Calculated properties

orthorhombic Ag2CrO4 / GGA-PBE / computed band gap 1.35 eV [measured: band gap = 1.8 eV (295 K, optical absorption edge)]
beta-SrCN2 (R-3m), on the r2SCAN structure / HSE / computed band gap 4.38 eV
wurtzite AlN (P6_3mc, hexagonal) / HSE06+D3 / computed band gap 5.83 eV [measured: band gap = 6.23 eV (300 K)]
CsI3Sn (Pnma, orthorhombic) / HSE06+D3 (remark: it relaxed far from the starting structure) / computed band gap 1.02 eV